First-principles data

Formula; Space group; Case; experiment; Theory; Remark; Result
rhombohedral Al₆Cu₇; R-3m; Ag_Cu (12-fold site), sublattice concentration 1/28; -; r2SCAN meta-GGA; -; "lattice parameter a 4.912 Å; c-axis lattice parameter 25.27 Å; average distance from the dopant site to its 12 nearest neighbors 2.696 Å; change in cell volume per atom 1.319 %"
tetragonal HgPb₂MgSe₄; I-42m; -; -; PET-OMat-S (machine-learned potential); doubtful: the cell is unstable against strain in DFT; "elastic stiffness coefficient c11 39.12 GPa; elastic stiffness coefficient c12 31.32 GPa; elastic stiffness coefficient c13 32.63 GPa; elastic stiffness coefficient c33 45.63 GPa; elastic stiffness coefficient c44 -13.49 GPa"
Zn8S4Se3Te; Pmm2; neutral S-on-Se antisite (site 2 of 2), 32-atom cell, from the pure elements; -; r2SCAN+rVV10; doubtful: it includes the strain energy of another functional's geometry; ΔEf -0.3 eV
stannite copper cadmium germanium sulfide(100); -; 5.5 Å thick film; bulk Cu2CdGeS4 (orthorhombic wurtzite-like, Pmn21): band gap 2.05 eV (quoted from earlier experiment); r2SCAN meta-GGA; -; calculated band gap 1.0 eV
rhombohedral InSc₃C; R-3m; B_C, sublattice concentration 1/7; -; DFT (PBEsol); -; ΔE_sub 1.7 eV
monoclinic In₅Cl₃I₂(100); C2/m; 12.7 Å thick film; -; r2SCAN meta-GGA; -; EA 3.1 eV
tetragonal Mo₁₄WNb; P4/mmm; Vac_Mo⁰ (site 4 of 5), 32-atom supercell, elemental reference states; -; SevenNet-l3i5 (machine-learned potential); -; ΔEf 2.9 eV
CaRhBi; Pnma; (010) surface, 7.0 Å film; -; r2SCAN meta-GGA; -; surface energy 0.9 J m-2
monoclinic Co₄Si₅; P2₁/m; -; -; HSE03; -; density of states within about 0.4 eV of the Fermi energy 0.173 states/eV per atom
tetragonal Au₂YMg₂(100); I4/mmm; 8.1 Å thick film; -; HSE06 hybrid DFT; -; WF 3.6 eV
tetragonal NbTa₂O₆; P4₂/mnm; -; -; SCAN+rVV10; -; calculated band gap 0.0 eV
rhombohedral La₈As₄PSe₃; R-3m; Vac_As⁰ (site 1 of 2), 32-atom supercell, elemental reference states; -; r2SCAN meta-GGA; -; ΔEf 4.3 eV
rhombohedral GaPtMg₂O₆; R3; -; -; r2SCAN meta-GGA; -; "lattice parameter a 5.105 Å; c-axis lattice parameter 13.57 Å"
monoclinic Al₅Cu₃Ir₂; C2/m; -; -; DFT (PBEsol); -; density of states within about 0.4 eV of the Fermi energy 0.308 states/eV per atom
orthorhombic Nb₂TiZrGe₂; Fmm2; -; -; BEEF-vdW; -; density of states within about 0.4 eV of the Fermi energy 0.581 states/eV per atom
trigonal Al₃In₃P₄As₂; P3m1; Si_P (site 4 of 4), sublattice concentration 1/12; -; r2SCAN meta-GGA; -; "calculated maximum bandgap in the neighbourhood of the Fermi energy 1.175 eV; calculated gap between the highest occupied and lowest unoccupied levels 0.000 eV"